Computed values

Formula, Space group, System, Functional, Remark, Result, measured
TiPtSi2, Pmn21, "(010) surface, 16.4 Å film", PBE, -, computed band gap Eg 0.00 eV, -
Cs2SnF6, P-3m1, -, PET-MAD-S 1.6 (machine-learned potential), -, E_form -3.03 eV atom⁻¹, -
Cd₃SeTe₂, P3m1, -, HSE06, -, computed smallest direct gap 1.294 eV, -
ScAgS₂(112̄0) surface, R3m, 7.4 Å thin film, PBE, -, computed band gap Eg 1.70 eV, -
NaCrSe₂, R3̄m, -, r²SCAN, -, highest spin magnetic moment among all atomic sites 2.973 Bohr magnetons, "ordered moment = 2.36 μB (for Cr, powder neutron diffraction)"
VNi₂, -, "slab model of the (001) surface, approx. thickness 8 Å, Ag instead of the outermost Ni", PBEsol, -, D(E) averaged from about 0.2 eV below to about 0.2 eV above EF 0.863 states/eV per atom, -
rock-salt PbSe, Fm-3m, "(001) surface, 12.5 Å film", PBE, -, computed smallest direct gap 1.042 eV, "bulk PbSe (rocksalt, Fm-3m): smallest direct gap = 0.29 eV (300 K)"
Ti₄CN₃, P4/mmm, "neutral N vacancy (VN) (site 2 of 2), supercell size: 32 atoms", LAK, -, D(E) averaged from about 0.4 eV below to about 0.4 eV above EF 0.373 states/eV per atom, -
Pb₂SeSO₆, -, freestanding sheet, r²SCAN, doubtful, IP 5.97 eV, -
germanium-I(110) surface, -, "H-passivated thin film, t = 14.3 Å", r²SCAN, -, excess energy per unit surface area vs. the bulk and free H₂ molecules 0.337 J/m^2, -
ZnSnO₃ (zinc metastannate), C2/m, "(100) surface, 12.6 Å thin film", HSE06@PBE, -, computed smallest direct gap 2.239 eV, "bulk ZnSnO3 (R-3): optical gap = 3.7 eV (at an unstated temperature, by optical absorption)"
1T-Nb2CS2, P-3m1, "sheet, 1 layer", PBE+D3(BJ), -, cleaving energy 0.59 J/m^2, -
φ-AgIn₂, -, -, PBE, -, D(E) averaged from about 0.4 eV below to about 0.4 eV above EF 0.400 states/eV per atom, -
TaAsP, C2/m, -, MACE-MPA-0 (machine-learned potential), -, lowest zone-centre optic mode frequency (negative when imaginary) 100.1 cm^-1, -
In4AlP3As2, R3m, -, LDA, -, E_form -0.25 eV atom⁻¹, -
3C-silicon carbide(110) surface, -, "H-passivated thin film, t = 12.3 Å", HSE06@PBE, -, IP 5.68 eV, -
IrPdGe, P4/nmm, -, r²SCAN, -, unit-cell parameter a 3.891 Å; c 6.256 Å, -
Te₂S, C2, -, MACE-MPA-0+D3(BJ) (machine-learned potential), doubtful: the cell and its end members may not have kept one structure, mixing energy relative to S and Te in the P3121 structure 44.44 meV per atom, -
InGa2AsSb2, P3m1, "(11-20) surface, 8.6 Å film", PBE+D3(BJ), -, IP 4.63 eV, -
ordered In₀.₂₅Ga₀.₇₅Te, P3m1, -, HSE06@PBE, -, computed widest band gap in the vicinity of the Fermi level 0.660 eV; computed occupied-unoccupied gap 0.660 eV, -
ZnSnN₂ (zinc tin nitride), P6̄m2, "neutral N vacancy (VN) (next to 3 Sn and 2 Zn), supercell size: 32 atoms", PBE, -, D(E) averaged from about 0.4 eV below to about 0.4 eV above EF 0.162 states/eV per atom, -
ordered Mg₀.₅Zn₀.₅Cl₂, C2/m, "freestanding sheet, number of layers: 1", HSE06@PBE, -, computed smallest direct gap 6.145 eV, -
SrCa7, P-6m2, -, PET-OMAD-S (machine-learned potential), -, E_form 0.01 eV atom⁻¹, -
TaTe4, P4/mcc, "(110) surface, 9.4 Å film", PBE, -, work function φ 4.06 eV, -